- ZrSnSe4 (Imm2): optB86b-vdW formation energy -0.8 eV/atom
- rhombohedral NaMnH₃ (R-3m): r²SCAN+rVV10 density 2.73 g/cm³, energy above competing phases -25 meV/atom, cohesive energy 2.51 eV/atom, states at Fermi level 0.11 per eV per atom
- monoclinic LiSrAuC₄ (C2): DFT (r2SCAN) theoretical band gap 3.1 eV
- orthorhombic Lu₃Pt₅Al₆ (Immm), compare: mixture: DFT (PBE) band gap in PBE 0.00 eV
- orthorhombic Cs₂PtAs₂ (Cmcm): an optimally tuned hybrid with spin-orbit coupling theoretical band gap 2.1 eV
- CoAuSe2Br4 (C2): r²SCAN+rVV10 net magnetic moment 0.0 μB/atom
- orthorhombic CrTiV₃N₅ (Amm2): DFT (PBE) formation energy -1.1 eV/atom
- tetragonal La₂Cu₂Sb₃As (P4mm): r²SCAN+rVV10 formation energy -0.9 eV/atom
- triclinic Be₂HBO₃F₂ (P1): hybrid DFT (HSE06) theoretical least direct gap 8.07 eV, density 2.07 g/cm³, energy above competing phases 48 meV/atom
- Rb2K4O3 (I4/mmm): DFT (r2SCAN) density 3.03 g/cm³, energy above competing phases 8 meV/atom, cohesive energy 2.61 eV/atom
- tetragonal Lu₂ScAu₂ (P4/mbm): DFT (r2SCAN) volume 23 Å³/atom
- tetragonal K₃Pd₄F₁₃ (I4/mmm): DFT (r2SCAN) density 4.59 g/cm³, energy above competing phases 74 meV/atom, cohesive energy 3.45 eV/atom
- monoclinic TlMgScS₃ (P2/m): r²SCAN+rVV10 formation energy -1.6 eV/atom
- tetragonal ZnW₂O₆ (P4₂/mnm): DFT (r2SCAN) density 8.93 g/cm³, energy above competing phases 34 meV/atom, cohesive energy 5.92 eV/atom
- KSnSb (P63mc): r²SCAN+rVV10 volume 36 Å³/atom; vs lab value: volume 35.89 Å³/atom (diffraction)
- orthorhombic LiBO₂ (Pca2₁): hybrid DFT (HSE06) net magnetic moment 0.0 μB/atom
- rhombohedral Tm₃Au₄ (R-3): DFT (PBE) volume 22 Å³/atom
- Cu6I5Br (P3m1): hybrid DFT (HSE06) theoretical band gap 2.6 eV
- rhombohedral Li₃SBr (R3c): DFT (r2SCAN) volume 19 Å³/atom
- tetragonal KBaW₂O₆ (P4/mmm): DFT (r2SCAN) formation energy -2.5 eV/atom
- tetragonal Cu₂ZnSiSe₄ (I-4): hybrid DFT (HSE06) theoretical band gap 2.0 eV; vs lab value: Cu2ZnSiSe4 (wurtz-stannite, Pmn21): band gap 2.2 eV (indirect, E parallel to c, extrapolated to 0 K)
- cubic B₂O₃ (I2₁3): DFT (PBE) formation energy -2.4 eV/atom; vs lab value: B2O3 (hexagonal, P3121): formation enthalpy -1273.5 kJ/mol (298 K)
- TlTaO3 (R3m): a Pourbaix diagram (r²SCAN, with tabulated energies of ions and oxides) largest share of its atoms other than O and H that dissolve or leave as gas at pH 1 from −0.7 to 0.7 V 50 %, volume of the solids with oxygen that it turns into where it is least stable at pH 1 from −0.7 to 0.7 V, over its own 0.0, largest driving force to decompose in water at pH 1 from −0.7 to 0.7 V 0.31 eV per atom
- orthorhombic MgTlBi (Cmcm): r²SCAN+rVV10 net magnetic moment 0.0 μB/atom
- PrAcI6 (P-6): DFT (r2SCAN) (remark: 4f moments left out) net magnetic moment 0.0 μB/atom
- trigonal Mg₂Al₂Se₅ (P-3m1): HSE06 with spin-orbit coupling excess of the least direct gap over the band gap by HSE06 with spin-orbit coupling 0.00 eV, narrowing of HSE06's band gap by spin-orbit coupling 0.14 eV
- Fr2SiS3 (C2/m): r²SCANh theoretical least direct gap 3.63 eV, theoretical band gap with spin-orbit coupling 3.52 eV, density 4.33 g/cm³, energy above competing phases 60 meV/atom
- orthorhombic BaEuGd₂O₅ (Cmcm): DFT (PBE) largest atomic moment 6.72 μB, magnetisation 0.54 T, size of the spin polarisation at Fermi level 88 %, lead of parallel spins over the best other order -18 meV per magnetic atom
- rhombohedral Na₃SbS₄ (R3c): DFT (r2SCAN) net magnetic moment 0.0 μB/atom
- rhombohedral MoBO₃ (R-3c): DFT (r2SCAN) net magnetic moment 0.0 μB/atom
- orthorhombic YNiB₂ (Cmcm): DFT (r2SCAN) formation energy -0.5 eV/atom
- monoclinic K₂AgCuF₆ (P2₁/c): DFT (r2SCAN) density 4.15 g/cm³, energy above competing phases -23 meV/atom, cohesive energy 3.62 eV/atom